CsZn4BiAs2 (space group P4/mmm), +1% uniaxial deformation along [001] | DFT-r2SCAN | unit cell dimension a 4.259 Å | length of lattice vector c 11.27 Å | ρ$_{calc}$ 6.119 g/cm^3 | average nearest-neighbor distance ⟨d$_{NN}$⟩ 2.725 Å | shortest As–X distance (X in the first shell) 2.517 Å | largest As–ligand distance in the first coordination shell 2.517 Å
ZnZrN2 (space group I-42d) | optB88-vdW (remark: doubtful: it includes the strain energy of another functional's geometry) | formation energy per atom -1.0 eV/atom
tetragonal ZnSc$_2$SnN$_4$ (space group I$\bar{4}$) | DFT-HSE06 | atomic volume 14 Å³ per atom
orthorhombic KCuO (space group Cmcm) | DFT-r2SCAN | ρ$_{calc}$ 3.090 g/cm^3 | average nearest-neighbor distance ⟨d$_{NN}$⟩ 2.108 Å | unit cell dimension a 5.218 Å | lattice parameter b 10.01 Å | length of lattice vector c 4.881 Å | average nearest-neighbor distance at the 2-coordinate O site 1.818 Å; vs observed: KCuO (KAgO type, I-4m2): density 3.27 g/cm³ (directly measured density)
trigonal Na$_3$H$_2$F (space group P$\bar{3}$m1) | PET-MAD-S 1.6 (machine-learned potential) | VRH shear modulus G 25.12 GPa | E$_{VRH}$ 57.99 GPa | single-crystal elastic constant C11 61.64 GPa | single-crystal elastic constant C12 10.42 GPa | single-crystal elastic constant C13 11.74 GPa | single-crystal elastic constant C33 60.46 GPa
Ta3Pb (space group P4/mmm) | WC (remark: doubtful: it includes the strain energy of another functional's geometry) | formation energy per atom 0.2 eV/atom
KRb3Sr4Bi4 (space group I4mm) | PBEsol+D3(BJ) | reciprocal of the direction-averaged inverse hole effective mass 0.863 m_e
trigonal CaMg$_5$As$_4$ (space group P$\bar{3}$m1), -3% biaxial strain parallel to (10$\bar{1}$0) | HSE12 | calculated smallest valence-to-conduction band gap at the same k-point 2.289 eV | ΔE vs. the undeformed cell 13.56 meV atom⁻¹ | direction-averaged in-plane stress σ$_{ip}$ (positive for tension) -3.419 GPa
tetragonal Hf$_3$SnO$_8$ (space group I$\bar{4}$2m) | DFT-r2SCAN | static k value 93; vs observed: Hf3SnO8 (alloy, Pbcn): static permittivity 13 (dielectric measurement)
Mo3WSe12 (space group R-3) | DFT-r2SCAN | ρ$_{calc}$ 6.684 g/cm^3 | average nearest-neighbor distance ⟨d$_{NN}$⟩ 2.482 Å | unit cell dimension a 12.59 Å | length of lattice vector c 7.704 Å | mean separation ⟨d⟩ between tungsten and its 6 closest neighbors 2.481 Å | mean separation ⟨d⟩ between molybdenum and its 6 closest neighbors 2.487 Å
TaInSe2 (space group P-6m2) | PET-MAD-S 1.6 (machine-learned potential) | atomic volume 24 Å³ per atom
orthorhombic tridymite (SiO$_2$) (space group C222$_1$), -3% strain applied along the [001] axis | HSE06+BSE | exciton binding energy (lowest direct state) 1.298 eV | refractive index at 589 nm including excitonic effects 1.539; vs observed: unstrained SiO2 (amorphous, fused silica): refractive index 1.484 (at 313.2 nm); unstrained SiO2 (α-quartz, P3121): exciton binding energy 0.6 eV (single crystal, approximate, absorption edge minus first exciton peak)
TaVIr2O8 (space group Immm), -1% biaxial strain in the (001) plane | PET-OMat-S (machine-learned potential) | atomic volume 11 Å³ per atom
cubic spinel CdIn$_2$O$_4$, +1.2% biaxial strain parallel to (111) | MACE-MPA-0 (machine-learned potential) | softest optical mode frequency at q = 0 (negative if unstable) 77.58 cm-1
monoclinic Zn$_6$Te$_5$S (space group Cm), biaxially strained by +2% in the (001) plane, cell otherwise fixed | rVV10 | softest optical mode frequency at q = 0 (negative if unstable) 28.56 cm-1
orthorhombic YInO$_3$, biaxially strained by +1.6% in the (010) plane, cell otherwise fixed | DFT-r2SCAN (remark: without LO-TO splitting) | ω$_{max}$(Γ) 592 cm-1; vs observed: unstrained YInO3 (P63cm): highest zone-centre phonon 611 cm⁻¹ (powder, 295 K, Raman)